First-principles data

CoCu2GeAs3 (C2/m); r2SCAN+rVV10; magnetization M: 0.00 μB/atom
vanadium zinc carbide VZnC (P4/mmm); DFT (r2SCAN); magnetization M: 0.00 μB/atom
calcium palladium fluoride CaPdF4 (I4/mcm); hybrid DFT (HSE06); magnetization M: 0.00 μB/atom
Al3SbO6 (C2/m); r2SCAN+rVV10; magnetization M: 0.00 μB/atom
aluminum fluoride (P4_2/m); DFT (r2SCAN); magnetization M: 0.00 μB/atom
Li2CdSiTe4 (I-4); r2SCAN+rVV10; magnetization M: 0.00 μB/atom
SrCoSb2S5 (C2/c); DFT (r2SCAN); magnetization M: 0.00 μB/atom
Zr2TiN4 (Pbam); DFT (r2SCAN); magnetization M: 0.00 μB/atom
BeSiBN3 (C222); DFT (r2SCAN); magnetization M: 0.00 μB/atom
BiRhO4 (I41md); DFT (r2SCAN); magnetization M: 0.00 μB/atom
lanthanum aluminum zirconium oxide LaAlZrO5 (C2); DFT (r2SCAN); magnetization M: 0.00 μB/atom
FeCo4SiB2 (I4/mcm); DFT (r2SCAN); magnetization M: 0.00 μB/atom
MnNiAl2 intermetallic (P4/mmm); DFT (r2SCAN); magnetization M: 0.71 μB/atom [experimental value: Ni0.5Mn0.5Al (alloy, Pm-3m): saturation moment per atom 0.385 μB (4 K, vibrating sample magnetometry)]
PrEuTiO4 (P4/nmm); r2SCAN+U (remark: 4f moments left out; the magnetic order is undecided); magnetization M: 0.97 μB/atom
AuGeNbO5 (P2_1); DFT (r2SCAN); magnetization M: 0.00 μB/atom
tantalum gallium carbide Ta3GaC2 (P6_3/mmc); DFT (r2SCAN); magnetization M: 0.00 μB/atom
RuCu intermetallic (P-3m1); DFT (r2SCAN); magnetization M: 0.00 μB/atom
lithium manganese nitride LiMn2N3 (R-3m); DFT (r2SCAN); magnetization M: 0.00 μB/atom
tantalum niobium oxide TaNb2O5 (P2_1/m); DFT (r2SCAN); magnetization M: 0.00 μB/atom
scandium boride Sc4B (R-3m); DFT (r2SCAN) (remark: the magnetic order is undecided); magnetization M: 0.39 μB/atom
gadolinium indium oxide GdIn2O4 (Cm); DFT (r2SCAN) (remark: the magnetic order is undecided); magnetization M: 0.33 μB/atom
CrSCl (I41/a); r2SCAN+rVV10; magnetization M: 1.00 μB/atom
lithium magnesium technetium oxide Li2MgTc2O6 (P2_1); DFT (r2SCAN); magnetization M: 0.00 μB/atom
gadolinium iridium oxide GdIrO3 (Imma); DFT (r2SCAN) (remark: the magnetic order is undecided); magnetization M: 0.20 μB/atom